Computed values

| crystal | symmetry | case | theory | remark | result | experiment |
|---|---|---|---|---|---|---|
| tantalum(III) nitride (TaN) | P6₃/mmc, #194 | -1.5% biaxial strain in the (0001) plane | AM05 | - | average DOS within approximately ±0.2 eV of the Fermi level 0.219 states/eV per atom; Fermi velocity averaged over the Fermi surface 5.317 10⁵ m/s; energy relative to the unstrained structure 11.98 meV/atom; half-trace of the in-plane stress tensor (compression negative) -12.65 GPa | - |
| Ge5Si3 | P3m1 | -0.8% uniaxial strain along [11-20] | GGA-PBEsol | - | lattice parameter a 3.943 Å; lattice constant c 12.95 Å; mass per unit volume 4.284 g/cm^3; mean nearest-neighbour (NN) spacing 2.399 Å; minimum first-shell distance around Ge 2.405 Å; longest center-to-vertex distance in the Ge coordination polyhedron 2.472 Å | - |
| NbCrCSi | R3m, #160 | at 6 GPa | DFT-LDA | - | average DOS within approximately ±0.2 eV of the Fermi level 0.981 states/eV per atom; Fermi velocity averaged over the Fermi surface 2.542 10⁵ m/s; max. atomic spin moment ms 0.000 μB | - |
| ordered HgS₀.₅Se₀.₂₅Te₀.₂₅ | P3m1, #156 | P3m1 order with 20% unlike pairs | MACE-MPA-0 (machine-learned potential) | - | energy per atom referenced to the P3m1-ordered phase with 40% unlike pairs 1.498 meV/atom | - |
| ordered ZrS₁.₅Se₀.₅ | P3m1, #156 | - | DFT-LDA | - | wavenumber of the lowest-lying optical phonon at the Brillouin zone centre (negative if imaginary) 32.62 cm⁻¹ | - |
| IrPb | Pm-3m, #221 | - | GGA-PBEsol | - | formation energy from the elements 0.61 eV per atom | - |
| Au₂Pt | P6₃/mmc, #194 | - | optB88-vdW | doubtful: it includes the strain energy of another functional's geometry | formation energy from the elements 0.16 eV per atom | - |
| InGa₂SbBi₂ | P3m1, #156 | +0.75% biaxial strain in the (0001) plane | PET-OMAD-S (machine-learned potential) | - | cell volume per atom 33.0 Å³/atom | - |
| t-lanthanum orthovanadate | - | - | GGA-PBE | - | calculated bandgap 2.99 eV | LaVO4 (monoclinic monazite, P21/c): band gap = 3.5 eV (powder) |
| ordered Hf₀.₅Zr₀.₅Si₀.₅Ge₀.₅O₄ | I-4m2, #119 | +3.6% biaxial strain in the (001) plane | PBE+rVV10L | - | cell volume per atom 12.0 Å³/atom | - |
| BaHgF2Cl2 | R-3m | - | BLYP | - | formation energy from the elements -1.93 eV per atom | - |
| Sn3GeSe4 | - | sheet | GGA-PBEsol | doubtful | ionization energy 4.52 eV | - |
| 6H-zinc monoselenide | - | - | GGA-PBEsol | - | cell volume per atom 22.3 Å³/atom | ZnSe (F-43m): volume = 22.55 Å³/atom (diffraction) |
| InAlO3 | R32 | +1.6% biaxial strain in the (11-20) plane, other dimensions held | HSE06@PBE | - | calculated bandgap 3.91 eV | - |
| Rb2O6BrCl | Cm | - | GGA-PBEsol | - | formation energy from the elements -0.81 eV per atom | - |
| AgZn₂InS₄ | I-42m, #121 | - | HSE06@PBE | - | calculated bandgap 2.16 eV | Ag0.5In0.5ZnS2 (alloy): optical gap = 1.95 eV (solid solution of ZnS and AgInS2) |
| BaPb2Bi2 | P-3m1 | - | LAK | doubtful: it relaxed to a cell whose proportions differ from the given one's by over 8% | mh* (harmonic average over directions) 0.550 m₀ | - |
| Hf3NbN2 | Amm2 | - | MACE-MPA-0 (machine-learned potential) | - | formation energy from the elements -1.21 eV per atom | - |
| PbH₄ | Cmcm, #63 | - | RPBE | doubtful: it includes the strain energy of another functional's geometry | formation energy from the elements 0.25 eV per atom | - |
| GeSi₂O₆ | C2, #5 | - | rev-vdW-DF2 | - | calculated bandgap 4.73 eV | - |
| Cs₂SnBr₃I₃ | R3m, #160 | -1% biaxial strain in the (11-20) plane | GGA-PBEsol | - | cell volume per atom 39.2 Å³/atom | - |
| ordered Cd₀.₈Zn₀.₂Te | Imm2, #44 | -1% biaxial strain in the (001) plane | HSE06@PBE | - | calculated minimum direct band gap 1.427 eV | Cd0.8Zn0.2Te (alloy, F-43m): optical gap = 1.57 eV (300 K, transmission cut-on energy, optical transmission) |
| ordered Hg₀.₂₅Mg₀.₇₅S₀.₇₅Se₀.₂₅ | P3m1, #156 | on the lattice of HgCd3S3Se | GGA-PBE | - | bulk modulus 34 GPa | - |
| FePt₂Ni | Cmmm, #65 | - | DFT-LDA | - | cell volume per atom 12.7 Å³/atom | - |
| Na2IrO3 | C2/m | -2.4% uniaxial strain along [010] | GGA-PBEsol | - | longest center-to-vertex distance in the Ir coordination polyhedron 2.040 Å; average strain perpendicular to the loading direction 0.723 % | - |
| ordered Ga₀.₇₅Al₀.₂₅P | P3m1, #156 | +2% uniaxial strain along [0001] | DFT-LDA | - | electron band mass 0.28 m₀ | - |
| Co2CTe | Pmn21 | - | GGA-PBE | - | mass per unit volume 7.919 g/cm^3; mean nearest-neighbour (NN) spacing 2.067 Å; lattice parameter a 2.927 Å; unit-cell edge length b 6.860 Å; lattice constant c 5.379 Å; ⟨dNN⟩ (Te site, 4-fold coordination) 2.605 Å | - |
| ordered In₀.₇₅Ga₀.₂₅Se | Cmmm, #65 | - | WC | - | average DOS within approximately ±0.2 eV of the Fermi level 0.383 states/eV per atom | - |
| YGaO₃ | C2/m, #12 | - | GGA-PBEsol | - | mass per unit volume 5.225 g/cm^3; mean nearest-neighbour (NN) spacing 1.950 Å; lattice parameter a 12.73 Å; unit-cell edge length b 3.585 Å; lattice constant c 5.778 Å; conventional unit-cell parameter β 95.22 deg | - |
| K2NiF4-type calcium orthosilicate | - | - | GGA-PBE | - | calculated minimum direct band gap 5.123 eV | - |
| PbMgSSe | R3m, #160 | - | GGA-PBE | - | formation energy from the elements -0.85 eV per atom | - |
| Eu₂FeO₃ | C2/c, #15 | - | PBE+U | - | lattice parameter a 5.429 Å; unit-cell edge length b 11.17 Å; lattice constant c 12.48 Å; conventional unit-cell parameter β 96.70 deg | - |